First-principles data

[PET-MAD-S 1.6 (machine-learned potential)] InCuPd2 [P3m1, no. 156] (remark: without LO-TO splitting): highest zone-center phonon frequency = 236 cm-1
[PET-MAD-S 1.6+D3(BJ) (machine-learned potential)] SnMoS4 [P-6m2], -0.75% biaxial strain in the (0001) plane (remark: without LO-TO splitting): highest zone-center phonon frequency = 415 cm-1
[DFT-PBEsol] corundum-type In2O3 [R-3c] (remark: without LO-TO splitting): highest zone-center phonon frequency = 589 cm-1; vs experiment: highest zone-centre phonon = 590.3 cm⁻¹ (powder, room-temperature Raman scattering)
[DFT-PBE] 2H-InCuO2 [P63/mmc, no. 194], (11-20) biaxial strain, ε = -0.8% (remark: without LO-TO splitting): highest zone-center phonon frequency = 694 cm-1; vs experiment: unstrained InCuO2 (3-layer polytype, R-3m): highest zone-centre phonon = 678 cm⁻¹ (powder, Raman)
[rigid-ion Morse (force field)] SnGeSi2O8 [Cmmm] (remark: without LO-TO splitting): highest zone-center phonon frequency = 974 cm-1
[DFT-PBE] CdMgZn2Se4 [P-42m] (remark: without LO-TO splitting): highest zone-center phonon frequency = 284 cm-1
[PET-OMat-S (machine-learned potential)] Fe2BiScO6 [P4/mmm, no. 123] (remark: without LO-TO splitting): highest zone-center phonon frequency = 733 cm-1
[DFT-PBEsol] Ti2GeO6 [C2] (remark: without LO-TO splitting): highest zone-center phonon frequency = 953 cm-1
[SevenNet-l3i5 (machine-learned potential)] Ge3Sn [P-3m1] (remark: without LO-TO splitting): highest zone-center phonon frequency = 219 cm-1
[r²SCAN+D3(BJ)] ordered W0.5Mo0.5SSe [Cm, no. 8] (remark: without LO-TO splitting): highest zone-center phonon frequency = 436 cm-1
[DFT-PBE] beta-Sn [I41/amd, no. 141], ε_[110] = -2.4%, uniaxial (remark: without LO-TO splitting): highest zone-center phonon frequency = 126 cm-1; vs experiment: Sn (β-Sn, I41/amd): highest zone-centre phonon = 126.6 cm⁻¹ (Γ5 mode, zero-pressure value of fit to pressure data, Raman spectroscopy)
[PET-OMat-S (machine-learned potential)] ZnLa2SiO6 [P4/mmm, no. 123] (remark: without LO-TO splitting): highest zone-center phonon frequency = 870 cm-1
[MACE-MPA-0 (machine-learned potential)] YAg3Si2 [P6/mmm] (remark: without LO-TO splitting): highest zone-center phonon frequency = 247 cm-1
[GFN1-xTB (tight binding)] ordered Al0.75In0.25P [P-43m, no. 215], (001) biaxial strain, ε = +0.5% (remark: without LO-TO splitting): highest zone-center phonon frequency = 359 cm-1
[PBE+D3(BJ)] GaSbCl3I3 [P3, no. 143] (remark: without LO-TO splitting): highest zone-center phonon frequency = 263 cm-1
[DFT-PBEsol] ordered Ca0.5Sr0.5TaO3 [P4/mmm, no. 123] (remark: without LO-TO splitting): highest zone-center phonon frequency = 713 cm-1
[DFT-PBEsol] PbLi8O6 [R-3, no. 148] (remark: without LO-TO splitting): highest zone-center phonon frequency = 610 cm-1
[SevenNet-0 (machine-learned potential)] MgSn4S3Se2 [Cm] (remark: without LO-TO splitting): highest zone-center phonon frequency = 228 cm-1
[PET-MAD-S 1.6+D3(BJ) (machine-learned potential)] BiAsSe2Te [R3m, no. 160] (remark: without LO-TO splitting): highest zone-center phonon frequency = 213 cm-1
[PET-OMat-S (machine-learned potential)] Zn2NbZr [Amm2, no. 38] (remark: without LO-TO splitting): highest zone-center phonon frequency = 248 cm-1
[DFT-r2SCAN] orthorhombic Ca2Si (remark: without LO-TO splitting): highest zone-center phonon frequency = 269 cm-1
[DFT-PBEsol] ordered Ga1.5Al0.5Se3 [R3, no. 146] (remark: without LO-TO splitting): highest zone-center phonon frequency = 284 cm-1
[PET-OMat-S (machine-learned potential)] PdNi3Ge2Si2 [Pm] (remark: without LO-TO splitting): highest zone-center phonon frequency = 354 cm-1
[DFT-r2SCAN] Mn3Fe [Pm-3m, no. 221] (remark: doubtful; without LO-TO splitting): highest zone-center phonon frequency = 208 cm-1